{"compound": "In3AlSb4", "space_group": "Pmm2", "method": "DFT (PBE)", "density [g/cm³]": 5.113, "mean distance to the nearest neighbour [Å]": 2.786, "lattice constant a [Å]": 4.619, "lattice constant b [Å]": 9.253, "lattice constant c [Å]": 6.523, "mean distance from the Sb site to its 4 nearest neighbours [Å]": 2.830}
{"compound": "CrTaNbC3", "space_group": "P3m1", "method": "MACE-MPA-0 (machine-learned potential)", "volume [Å³ per atom]": 10.4}
{"compound": "MoSb", "space_group": "P63/mmc", "method": "DFT (r2SCAN)", "density of states within about 0.2 eV of the Fermi level [states/eV per atom]": 0.665, "mean Fermi velocity [10⁵ m/s]": 3.905}
{"compound": "GaAl3Sb4", "space_group": "P-4m2", "system": "at 4 GPa", "method": "HSE06@PBE", "calculated band gap [eV]": 1.48}
{"compound": "ScNbO4 (scandium niobate)", "space_group": "P-4m2", "method": "hybrid DFT (HSE06)", "calculated smallest direct gap [eV]": 3.549, "lab value": "ScNbO4 (P2/c): optical gap = 4.8 eV (from a fit with excitons, not a Tauc plot, at room temperature, by diffuse reflectance, on a powder)"}
{"compound": "paraelectric LN", "space_group": "R-3c", "method": "SevenNet-0 (machine-learned potential)", "volume [Å³ per atom]": 11.2, "lab value": "volume = 10.29 Å³/atom (diffraction)"}
{"compound": "SiC (silicon carbide)", "space_group": "P-6m2", "system": "+1.2% biaxial strain in the (0001) plane", "method": "GFN1-xTB (tight binding)", "remark": "without LO-TO splitting", "highest zone-center phonon frequency [cm⁻¹]": 829, "lab value": "unstrained SiC (3-layer polytype, F-43m): highest zone-centre phonon = 795 cm⁻¹ (Raman)"}
{"compound": "ZrNb3C4", "space_group": "R-3m", "system": "+1% biaxial strain in the (0001) plane", "method": "DFT (PBEsol)", "lattice constant a [Å]": 3.211, "lattice constant c [Å]": 30.99, "density [g/cm³]": 7.527, "mean distance to the nearest neighbour [Å]": 2.250, "shortest distance from Nb to its first shell of neighbours [Å]": 2.241, "longest distance from Nb to its first shell of neighbours [Å]": 2.245}
{"compound": "WC-type niobium mononitride", "system": "on the lattice of WN", "method": "DFT (PBE)", "elastic constant C33 [GPa]": 824.8, "elastic constant C44 [GPa]": 251.6}
{"compound": "CuSnO2", "system": "two-dimensional structure", "method": "DFT (PBE)", "remark": "doubtful", "density of states within about 0.2 eV of the Fermi level [states/eV per atom]": 0.224}
{"compound": "NbWSn2S8", "space_group": "Cm", "method": "PBE+D3(BJ)", "lattice constant a [Å]": 12.25, "lattice constant b [Å]": 6.829, "lattice constant c [Å]": 6.243, "density [g/cm³]": 5.217, "mean distance to the nearest neighbour [Å]": 2.442, "β of the conventional cell [°]": 110.1}
{"compound": "WSe3 (tungsten triselenide)", "space_group": "Pm-3m", "method": "rSCAN", "volume [Å³ per atom]": 29.5}
{"compound": "La2TiAlSe6", "space_group": "P4/mmm", "method": "DFT (PBE)", "formation energy [eV per atom]": -1.21}
{"compound": "LaPtSb", "space_group": "P-6m2", "method": "PET-MAD-S 1.6 (machine-learned potential)", "elastic constant C44 [GPa]": 32.28, "Poisson's ratio (Hill average)": 0.351, "longitudinal speed of sound in a polycrystal [km/s]": 3.481, "transverse speed of sound in a polycrystal [km/s]": 1.669, "elastic Debye temperature [K]": 189.8}
{"compound": "BaSrHf2S6", "space_group": "P-6m2", "method": "DFT (PBE)", "volume [Å³ per atom]": 25.1}
{"compound": "MgZnO2", "space_group": "P3m1", "system": "+2% biaxial strain in the (0001) plane", "method": "HSE06@PBE", "calculated band gap [eV]": 3.42, "lab value": "Mg0.5Zn0.5O (alloy): band gap = 4.5 eV (film)"}